According to HISS+SOC, a two-dimensional (2D) nanosheet of ZrPt4S5Se5 in Cm (2L) has a calculated smallest direct gap of 1.786 eV.

At the DFT-LDA level, Mg2SeTe in R-3m shows a calculated smallest direct gap of 1.201 eV.

At the DFT (PBEsol) level, a (11-20)-oriented HgSnSe surface in P3m1 (d_slab = 6.2 Å) shows a calculated smallest direct gap of 0.275 eV.

According to HSE06 hybrid DFT, a (010)-oriented CuBiS2 surface in Fdd2 (d_slab = 9.7 Å) (remark: doubtful: the cells may differ in a second way, such as a distortion that only some of them made, so their differences needn't come from the stated change) has a calculated smallest direct gap of 1.982 eV. In experiments on bulk CuBiS2 (Pnma), the band gap is 1.65 eV (approximate value).

According to r2SCAN meta-GGA, a (010)-oriented Al2Ge2O7 surface in P21/c (d_slab = 14.4 Å) has a calculated smallest direct gap of 3.806 eV.

According to HSE03, a (11-20)-oriented KLi2AsBr6 surface in R-3 (d_slab = 13.4 Å) has a calculated smallest direct gap of 3.418 eV.

At the HLE16 level, the (010) surface of CsCl2 in C2/m (4.7 Å film) shows a calculated smallest direct gap of 2.383 eV.

At the HISS+SOC level, a (100)-oriented Cs2CdGeTe4 surface in I-42m (d_slab = 4.5 Å) shows a calculated smallest direct gap of 2.370 eV.

At the HSE06 hybrid DFT level, a (010)-oriented Cs2PdS2 surface in Cmc21 (d_slab = 12.5 Å) shows a calculated smallest direct gap of 1.792 eV.

According to r2SCAN meta-GGA, a (101)-oriented α-cristobalite SiO2 surface in P41212 (d_slab = 8.2 Å) has a calculated smallest direct gap of 6.183 eV. Experimentally, bulk SiO2 (P42/mnm) has an optical gap of 8.75 eV (single crystal, 290 K, optical absorption threshold).

At the HSE06 hybrid DFT level, a (010)-oriented Sr5SnSe6 surface in C2/m (d_slab = 6.5 Å) shows a calculated smallest direct gap of 1.887 eV.

According to HSE06 hybrid DFT, ScAl5N6 in P31m has a calculated smallest direct gap of 5.246 eV and a hole mass (harmonic mean over directions) of 1.072 m_e.

According to r2SCAN+D3(BJ)-ATM, SrAl2As2 in P63/mmc has a calculated smallest direct gap of 1.281 eV.

According to HISS, a (001)-oriented CdAs2 surface in P41212 (d_slab = 20.6 Å) has a calculated smallest direct gap of 2.012 eV.

According to rev-vdW-DF2, a sheet of BiSb3S2Te4 in Pm (1 layer) has a calculated smallest direct gap of 1.017 eV.

According to optB88-vdW, a (100)-oriented CsRbBr2F2 surface in I4mm (d_slab = 10.4 Å) has a calculated smallest direct gap of 2.004 eV.

According to DFT-LDA, the (100) surface of Al5P2Sb3 in I-4m2 (4.2 Å film) has a calculated smallest direct gap of 1.108 eV.

According to HSE06 hybrid DFT, the (10-10) surface of SnHgS2 in P-3m1 (12.6 Å film) has a calculated smallest direct gap of 1.030 eV.

At the r2SCAN+D3(BJ) level, a sheet of HfZrSnSe6 in R3 (2 layers) shows a calculated smallest direct gap of 0.883 eV.

At the r2SCAN meta-GGA level, a (010)-oriented BaCuSbSe3 surface in P21/m (d_slab = 8.2 Å) shows a calculated smallest direct gap of 1.253 eV.

According to DFT (PBEsol), HgZnS2 in R3m has a calculated smallest direct gap of 0.354 eV.

At the HSE06 hybrid DFT level, a (100)-oriented Mg3SnSe4 surface in I-42m (d_slab = 12.3 Å) shows a calculated smallest direct gap of 0.915 eV.

According to r2SCAN+rVV10, Mo2STe3 in C2/m has a calculated smallest direct gap of 1.077 eV.

According to WC, a (0001)-oriented hexagonal YH3O3 surface (d_slab = 8.7 Å) has a calculated smallest direct gap of 4.054 eV.

At the HSE03 level, a (100)-oriented Cs2SrPb2Se4 surface in C2/m (d_slab = 8.3 Å) shows a calculated smallest direct gap of 2.090 eV.

At the HSE06+D3 level, HgBr2 in P-3m1 shows a calculated smallest direct gap of 2.826 eV. In experiments on HgBr2 (Cmc21), the band gap is 3.3 eV.

At the N12-SX level, CdAl4As4Se in R3m shows a calculated smallest direct gap of 2.540 eV and a hole mass (harmonic mean over directions) of 0.322 m_e.

According to r2SCAN meta-GGA, a (10-10)-oriented wurtzite InN surface in P63mc (d_slab = 12.3 Å) has a calculated smallest direct gap of 0.349 eV. When bulk InN (P63mc) is measured, the band gap is 0.7 eV (approximate).

According to HSEsol, Mg2BrI3 in Pm has a calculated smallest direct gap of 4.431 eV and a hole mass (harmonic mean over directions) of 0.669 m_e.

According to HSE06 hybrid DFT, Pb3SSeTe in C2/m has a calculated smallest direct gap of 0.779 eV.

At the BEEF-vdW level, the (100) surface of BaGaAlTe4 in P4/nbm (4.2 Å film) shows a calculated smallest direct gap of 1.711 eV.

At the r2SCAN meta-GGA level, a (11-20)-oriented CaAg2S2 surface in P-3m1 (d_slab = 10.3 Å) shows a calculated smallest direct gap of 1.366 eV.